Computed values

Q: What does r2SCAN+rVV10 give for CuLaPdZn (space group R3m, no. 160) (-1% biaxial strain in the (0001) plane)?
A: The density of states N(E) averaged over approximately E_F ± 0.2 eV is 0.576 states/eV per atom, the average Fermi velocity is 5.173 10⁵ m/s, the E_strain is 1.725 meV/atom and the average in-plane normal stress (+ tensile, − compressive) is -1.369 GPa.

Task: estimate the WC result for Ag2LiSbSe4 (space group I-42m, no. 121) (remark: without LO-TO splitting).
Answer: highest phonon wavenumber at q = 0 (without LO–TO splitting) 328 1/cm

Q: What does optPBE-vdW give for Sn3Te5Zn2 (space group R-3m, no. 166) (on the lattice of Pb3Zn2Te5)?
A: The density of states N(E) averaged over approximately E_F ± 0.2 eV is 0.168 states/eV per atom.

Task: estimate the SevenNet-0 (machine-learned potential) result for Br4Li2Mg (space group Cmmm, no. 65) (-0.8% uniaxial strain along [010]).
Answer: E_strain 0.094 meV/atom and uniaxial stress (+ tensile, − compressive) -0.157 GPa

Q: What does DFT (r2SCAN) give for Hg2Sn2S3Te (space group Cm)?
A: The energy at which optical absorption first reaches 10 per micrometre is 1.060 eV, the R(589 nm) is 37.74 %, the refractive index at a wavelength of 589 nm is 3.284, the optical constant k at λ = 589 nm is 1.657, the refractive index at a wavelength of 193 nm is 1.234 and the optical constant k at λ = 193 nm is 1.808.

When C5H3I2N (Fmm2) is measured, the volume is 16.30 Å³/atom (148 K, diffraction).
Task: estimate the DFT (LDA) result for C5H3I2N (space group Fmm2).
Answer: cell volume per atom 15 Å^3/atom

Q: What does CAM-B3LYP give for AgBr2Cl2LiTl2 (space group Pmm2, no. 25) (on the lattice of Cs2LiAgBr2Cl2)?
A: The computed band-gap energy is 5.9 eV.

Task: estimate the HSE06+D3 result for C4H12F4O2Se2Sn2 (space group P-1, no. 2) (+2.4% uniaxial strain along [100], other dimensions held) (remark: doubtful: the cell may not be fully relaxed).
Answer: hole effective mass (harmonic mean over directions) 2.380 m0, E_strain -0.118 meV/atom and uniaxial stress (+ tensile, − compressive) 0.350 GPa